DFT results

1. VSc7 in #187: GGA-PBEsol E_form 0.13 eV per atom
2. monoclinic indium monoselenide: GW (G0W0 from PBE) calculated Eg (direct) 1.826 eV; vs experimental value: InSe (rhombohedral, R3m): smallest direct gap 1.35 eV
3. silicon carbide (SiC) in #156: GFN1-xTB (tight binding) volume per atom 11.8 Å³/atom; vs experimental value: SiC (51-layer polytype, R3m): volume 10.34 Å³/atom (diffraction)
4. 1T-HfS2 in P-3m1, -2% biaxial strain in the (0001) plane: DFT-LDA (remark: without LO-TO splitting) ω_max(Γ) 353 cm^-1; vs experimental value: unstrained HfS2 (P-3m1): highest zone-centre phonon 338 cm⁻¹ (Raman at room temperature)
5. niobium phosphide (NbP) in #109, (110)-plane biaxial strain: +1.5%: PET-MAD-S 1.6 (machine-learned potential) volume per atom 16.4 Å³/atom
6. NiRuSi4 in #166: DFT-LDA electronic DOS in a window of about ±0.2 eV centered on the Fermi energy 0.345 states/eV per atom
7. MoSeS in P-3m1, -1.6% biaxial strain in the (0001) plane: r²SCAN+D3(BJ) volume per atom 18.6 Å³/atom
8. SrPbZrOsO6 in I-4: MACE-MPA-0 (machine-learned potential) (remark: without LO-TO splitting) ω_max(Γ) 736 cm^-1
9. Cu3Au in #187: AM05 volume per atom 13.1 Å³/atom; vs experimental value: Cu3Au (Pm-3m): volume 13.08 Å³/atom (diffraction)
10. Hf5C2N3 in #12, (001)-plane biaxial strain: -1.5%: GGA-PBE calculated band gap 0.00 eV
11. BeGeCTe in #24: r2SCAN meta-GGA density 5.449 g/cm^3, average nearest-neighbor distance 2.090 Å, lattice constant a 4.955 Å, b-axis lattice constant 5.011 Å, lattice constant c 10.86 Å, average Ge-site bond length (2 nearest neighbors) 2.019 Å
12. InGaS2 in P-6m2, +3% uniaxial strain along [0001]: PBE+D3(BJ) minimum optical phonon frequency ω_min at the Γ point (imaginary modes negative) 23.66 cm^-1
13. SnTiCa2O6 in #123, pressurized to 9 GPa: GGA-PBE average electron effective mass 0.62 m_e
14. niobium nitride (NbN) in #109: DFT-LDA calculated Eg (direct) 0.642 eV
15. ErCoGe3 in Cmmm: GGA-PBE lattice constant a 4.096 Å, b-axis lattice constant 21.62 Å, lattice constant c 4.073 Å
16. ScZn2CuS4 in #121: PET-MAD-S 1.6 (machine-learned potential) incompressibility 74 GPa
17. BiTh2N2 in #139: r2SCAN meta-GGA E_form -1.73 eV per atom
18. nickel monoaluminide (NiAl) in #12, (010)-plane biaxial strain: -2%: LDA (VWN) calculated band gap 0.00 eV; vs experimental value: unstrained NiAl (CsCl structure, Pm-3m): band gap 0 eV (metallic, no gap)
19. Cu2KSe2 in I4/mmm: GGA-PBEsol density 5.188 g/cm^3, average nearest-neighbor distance 2.625 Å, lattice constant a 3.875 Å, lattice constant c 13.82 Å, average K-site bond length (8 nearest neighbors) 3.379 Å
20. barium tetrafluorostannate (BaSnF4) in #166, lattice fixed to that of SrSnF4: HSE06@PBE calculated Eg (direct) 4.811 eV
21. SnGeSb4Se8, atomically thin sheet: GGA-PBEsol ionization potential 5.14 eV
22. Sn2SSe in Pmn21: rVV10 calculated band gap 0.67 eV
23. Ta5ZrC6 in #164: GGA-PBEsol calculated band gap 0.00 eV
24. Pt2TiZrSi4 in #6, (010)-plane biaxial strain: -0.75%: PET-MAD-S 1.6 (machine-learned potential) volume per atom 15.0 Å³/atom